{"formula": "Zr3Cl4F2", "case": "2D sheet, +0.75% uniaxial strain in its plane, at right angles to a shortest lattice vector", "xc": "GGA-PBEsol", "harmonic average of the effective mass of holes over crystal directions [m0]": 0.499, "E(ε) − E(0) [meV/atom]": 0.366, "in-plane uniaxial stress (+ tensile, − compressive) [N/m]": 0.673}
{"formula": "BiSbSe3", "sg": "Cc", "case": "-2% biaxial strain in the (100) plane", "xc": "PET-OMAD-S (machine-learned potential)", "remark": "doubtful: it relaxed to a cell whose proportions differ from the given one's by over 8%", "volume [Å^3/atom]": 26.4}
{"formula": "hafnium germanate", "sg": "Pmn21", "xc": "GGA-PBEsol", "m_e* [m0]": 0.63}
{"formula": "ThCr2Si2-type LaCo2Si2", "xc": "GGA-PBE", "volume [Å^3/atom]": 16.1, "experiment": "volume 16.27 Å³/atom (diffraction)"}
{"formula": "Ga4NAs3", "sg": "Cmmm", "case": "at 4 GPa", "xc": "GGA-PBE", "longest Ga–X distance (X = first-shell neighbor) [Å]": 2.778, "dilatation ΔV/V [%]": -5.350}
{"formula": "Ca3Mn2O7", "sg": "Cmcm", "case": "-1.2% biaxial strain in the (001) plane", "xc": "GGA-PBEsol", "m_e* [m0]": 1.12}
{"formula": "In2GaAlO6", "sg": "Cm", "xc": "MACE-MPA-0 (machine-learned potential)", "volume [Å^3/atom]": 12.3}
{"formula": "SnSiO4", "sg": "P63mc", "xc": "LDA+U", "remark": "doubtful", "harmonic average of the effective mass of holes over crystal directions [m0]": 2.288}
{"formula": "K2BaSi4", "sg": "Ima2", "case": "+1.5% biaxial strain in the (001) plane, other dimensions held", "xc": "HSEsol", "computed E_gap [eV]": 1.72}
{"formula": "YScAlN3", "sg": "C2/m", "xc": "LAK", "remark": "doubtful: it includes the strain energy of another functional's geometry", "energy per atom referenced to the Imm2 atomic arrangement [meV/atom]": -2.257}
{"formula": "dirhodium phosphide", "sg": "Fm-3m", "xc": "MACE-MPA-0 (machine-learned potential)", "volume [Å^3/atom]": 14.0, "experiment": "volume 13.85 Å³/atom (diffraction)"}
{"formula": "Cd3HgS2Se2", "sg": "Pmm2", "case": "-0.75% biaxial strain in the (100) plane", "xc": "Stillinger-Weber (force field)", "volume [Å^3/atom]": 26.1}
{"formula": "Cr3Si-type Ta3Si", "case": "-3% uniaxial strain along [110]", "xc": "GGA-PBE", "volume [Å^3/atom]": 16.7}
{"formula": "Ge3SSeTe", "sg": "P3m1", "case": "-1.5% biaxial strain in the (11-20) plane", "xc": "PET-OMat-S (machine-learned potential)", "volume [Å^3/atom]": 23.9}
{"formula": "NiAs-type MoN", "sg": "P63/mmc", "case": "+2.25% biaxial strain in the (0001) plane", "xc": "GGA-PBEsol", "volume [Å^3/atom]": 10.1, "experiment": "unstrained MoN (P63mc): volume 10.01 Å³/atom (diffraction)"}
{"formula": "CoVO4", "sg": "Cmmm", "case": "+2% biaxial strain in the (100) plane, other dimensions held", "xc": "MACE-MPA-0 (machine-learned potential)", "E(ε) − E(0) [meV/atom]": 8.041, "half-trace of the in-plane stress tensor (compression negative) [GPa]": 6.164}
{"formula": "B2 AuLi", "case": "on the lattice of AuZn", "xc": "BLYP", "incompressibility [GPa]": 32}
{"formula": "Fe3N4", "sg": "Fd-3m", "xc": "LDA", "magnetic moment per atom [μB/atom]": 0.40}
{"formula": "3R-WS2", "sg": "R3m", "xc": "PBE+D3(BJ)", "volume [Å^3/atom]": 17.4, "experiment": "volume 17.74 Å³/atom (diffraction)"}
{"formula": "MgPbGe2N4", "sg": "Cm", "case": "at 2.5 GPa", "xc": "GGA-PBE", "longest Pb–X distance (X = first-shell neighbor) [Å]": 2.403, "dilatation ΔV/V [%]": -2.688}
{"formula": "rutile hafnium oxide", "sg": "P42/mnm", "xc": "GGA-PBE", "remark": "doubtful", "mean bond length between the Hf site and its 6 nearest neighbours [Å]": 2.107}
{"formula": "InGa4As5", "sg": "I-4", "xc": "r²SCAN", "m_e* [m0]": 0.04}
{"formula": "MgHgSnGeO6", "sg": "R3", "xc": "SevenNet-l3i5 (machine-learned potential)", "G_Hill [GPa]": 51.13, "VRH-averaged elastic modulus E [GPa]": 135.2, "elastic stiffness constant C11 [GPa]": 265.6, "elastic stiffness constant C12 [GPa]": 119.2, "elastic stiffness constant C13 [GPa]": 63.48, "elastic stiffness constant C33 [GPa]": 169.1}
{"formula": "KNbO3", "sg": "Pm-3m", "case": "-2.4% uniaxial strain along [111]", "xc": "rev-vdW-DF2", "volume [Å^3/atom]": 12.9, "experiment": "unstrained KNbO3 (P4mm): volume 12.98 Å³/atom (diffraction)"}